With DFT-r2SCAN, we obtain for the (110) Co<sub>2</sub>TaGa surface (space group No. 225) (Co<sub>2</sub>TaGa termination above Co<sub>2</sub>TaGa) an average surface stress (f<sub>xx</sub> + f<sub>yy</sub>)/2 (positive in tension) of 3.9 N/m.

Calculations on Mg on the Ga site (Mg<sub>Ga</sub>) in GaAl<sub>3</sub>O<sub>6</sub> (space group No. 148) with r²SCAN with HSE06 band edges (remark: further charges may be stable) yield a zero-phonon line energy E<sub>ZPL</sub> for capture of an electron by the defect with charge 0 of 5.32 eV, a relaxation energy for electron capture in charge state 0 of 1.42 eV, an avg. phonon energy (e⁻ capture at q = 0) of 73 meV, a lower-bound estimate of the Huang–Rhys parameter S for electron trapping in charge state 0 of 19.3, a classical barrier height E<sub>b</sub> for radiationless electron capture at defect charge 0 of 2.69 eV and a PL peak position for radiative electron capture by the 0 charge state of 3.90 eV.

Calculations on a neutral Ba monovacancy (V<sub>Ba</sub>) in BaAgP<sub>3</sub>O<sub>9</sub> (space group No. 19) (Ba-rich) with DFT-r2SCAN yield a formation enthalpy of 9.63 eV.

Calculations on the (100) Mg<sub>2</sub>HgZn<sub>2</sub>Se<sub>5</sub> surface (space group No. 119) (Mg<sub>2</sub>HgZn<sub>2</sub>Se<sub>5</sub> termination above Mg<sub>2</sub>HgZn<sub>2</sub>Se<sub>5</sub>) with r²SCAN+rVV10 yield a Hg surface-atom displacement along the outward normal, referenced to the slab center of -0.55 Å, a Mg surface-atom displacement along the outward normal, referenced to the slab center of -0.38 Å and a Zn surface-atom displacement along the outward normal, referenced to the slab center of -0.51 Å.

With r²SCAN+rVV10, we obtain for the (100) GeAsSe surface (space group No. 12) (Se termination above As) a cleavage energy of 23.6 meV Å⁻² and an average surface stress (f<sub>xx</sub> + f<sub>yy</sub>)/2 (positive in tension) of -0.1 N/m.

With r²SCAN with HSE06 band edges, we obtain for Na on the K site (Na<sub>K</sub>) in K<sub>2</sub>HfH<sub>6</sub> (space group No. 189) (equilibrated with the crystal's decomposition phases) (remark: further charges may be stable) a formation energy for E<sub>F</sub> in the middle of the band gap of 0.25 eV.

Calculations on the (0001) Y<sub>9</sub>In<sub>3</sub>N<sub>2</sub> surface (space group No. 164) (Y<sub>3</sub>In termination above N, Y<sub>3</sub>In and N) with DFT-r2SCAN yield an average surface stress (f<sub>xx</sub> + f<sub>yy</sub>)/2 (positive in tension) of 1.2 N/m.

In the lab, WIr3 (P63/mmc) shows a volume of 14.35 Å³/atom (diffraction). Calculations on D019 WIr<sub>3</sub> with DFT-r2SCAN yield an atomic volume of 14.4 A^3/atom.

With r²SCAN with HSE06 band edges, we obtain for a H interstitial defect (H<sub>i</sub>) in Ba<sub>3</sub>Sc<sub>4</sub>O<sub>9</sub> (space group No. 166) a (+1/-1) thermodynamic transition level above the valence band edge of 3.01 eV and a (+1/-1) thermodynamic transition level below the conduction band edge of 1.95 eV.

With DFT-HSE06, we obtain for C on the N site (C<sub>N</sub>) in InGaN<sub>2</sub> (space group No. 122) (remark: further charges may be stable) a (+3/0) thermodynamic transition level above the valence band edge of 0.25 eV, a (+3/0) thermodynamic transition level below the conduction band edge of 1.25 eV, a (0/-1) thermodynamic transition level above the valence band edge of 0.84 eV and a (0/-1) thermodynamic transition level below the conduction band edge of 0.66 eV.

With DFT-HSE06, we obtain for Mo on the Zr site (Mo<sub>Zr</sub>) in tetragonal ZrO<sub>2</sub> a (-1/-2) thermodynamic transition level above the valence band edge of 5.35 eV and a (-1/-2) thermodynamic transition level below the conduction band edge of 0.36 eV.

Calculations on a Si monovacancy (V<sub>Si</sub>) in BaY<sub>2</sub>Si<sub>2</sub>O<sub>7</sub>F<sub>2</sub> (space group No. 2) (2i Wyckoff site with reduced coordinates (0.27, 0.93, 0.22)) with r²SCAN with HSE06 band edges (remark: further charges may be stable) yield a (+2/+1) thermodynamic transition level above the valence band edge of 0.64 eV, a (+2/+1) thermodynamic transition level below the conduction band edge of 6.29 eV, a (+1/0) thermodynamic transition level above the valence band edge of 1.75 eV, a (+1/0) thermodynamic transition level below the conduction band edge of 5.18 eV, a (0/-2) thermodynamic transition level above the valence band edge of 2.71 eV and a (0/-2) thermodynamic transition level below the conduction band edge of 4.22 eV.

With r²SCAN with HSE06 band edges, we obtain for a Ba antisite on the Hf site (Ba<sub>Hf</sub>) in Ba<sub>2</sub>Hf<sub>3</sub>O<sub>8</sub> (space group No. 12) (4h position, fractional coordinates 0, 0.26, 0.5) an unpaired-spin count for q = -1 of 1 and an unpaired-spin count for q = -2 of 0.00.

Calculations on N on the O site (N<sub>O</sub>) in Ba<sub>2</sub>InSbO<sub>6</sub> (space group No. 225) (growth conditions giving the lowest defect formation energy) with r²SCAN with HSE06 band edges yield a formation energy for E<sub>F</sub> in the middle of the band gap of 3.08 eV.

Calculations on a Mg monovacancy (V<sub>Mg</sub>) in MgZnSe<sub>2</sub> (space group No. 8) (Wyckoff position 2a (0, 0, 0)) with r²SCAN+rVV10 with HSE06 band edges yield an emission FWHM at 300 K for electron capture in charge state -1 of 0.37 eV.

Calculations on Cr on the Al site (Cr<sub>Al</sub>) in krieselite (Al<sub>2</sub>GeO<sub>4</sub>F<sub>2</sub>) with DFT-HSE06 yield a (+1/0) thermodynamic transition level above the valence band edge of 1.16 eV, a (+1/0) thermodynamic transition level below the conduction band edge of 5.30 eV, a (0/-1) thermodynamic transition level above the valence band edge of 6.07 eV and a (0/-1) thermodynamic transition level below the conduction band edge of 0.39 eV.

Calculations on As on Te's site in marcasite FeTe2 (space group Pnnm) with r²SCAN with HSE06 band edges yield a (0/-1) thermodynamic transition level above the valence band edge of 0.01 eV and a (0/-1) thermodynamic transition level below the conduction band edge of 1.08 eV.

Calculations on interstitial H in Ga2Te5 (space group Cmc21) (in the growth that favours it most) with r²SCAN+rVV10 with HSE06 band edges yield a formation energy (charge +1, Fermi level at VBM) of 0.93 eV and a formation energy (charge -1, Fermi level at VBM) of 2.02 eV.

Calculations on the complex formed by Si on the Zn site and Cl on the O site (Si<sub>Zn</sub>–Cl<sub>O</sub>) in B4 ZnO with DFT-r2SCAN yield a relative energy of the most stable configuration found at 3.23 Å separation (q = +3, closest pair set to zero) of -0.45 eV, a relative energy of the most stable configuration found at 3.79 Å separation (q = +3, closest pair set to zero) of -0.71 eV and a relative energy of the most stable configuration found at 4.57 Å separation (q = +3, closest pair set to zero) of -0.84 eV.

With r²SCAN with HSE06 band edges, we obtain for the point defect Li_Cd in monoclinic CdSO4·H2O (space group P2_1/c) (in the growth that favours it most) (remark: further charges may be stable) a formation energy (charge 0, Fermi level at VBM) of 1.16 eV and a formation energy (charge -1, Fermi level at VBM) of 2.91 eV.

Calculations on AgCuF<sub>3</sub> (space group No. 2) with DFT-r2SCAN yield a formation energy of -1.58 eV atom⁻¹.

Calculations on the complex formed by Ga on the Mg site and Al on the Mg site (Ga<sub>Mg</sub>–Al<sub>Mg</sub>) in rock-salt MgO with PBE0 yield a (+2/0) thermodynamic transition level above the valence band edge of 5.68 eV.

Calculations on Sc on the Ti site (Sc<sub>Ti</sub>) in rutile TiO<sub>2</sub> (space group No. 136) (growth conditions giving the lowest defect formation energy) with r²SCAN with HSE06 band edges (remark: further charges may be stable) yield a formation energy (charge +1, Fermi level at VBM) of 2.02 eV and a formation energy (charge -1, Fermi level at VBM) of 2.09 eV.

Calculations on Si on Y's site next to Si on Y's site in cubic Y2O3 (space group Ia-3) with PBE0 (remark: the host may rearrange around Si_Y–Si_Y(0)) yield an E<sub>bind</sub> for Si<sub>Y</sub>′ + Si<sub>Y</sub><sup>•</sup> → (Si<sub>Y</sub>–Si<sub>Y</sub>)<sup>×</sup> (positive if bound) of 1.09 eV.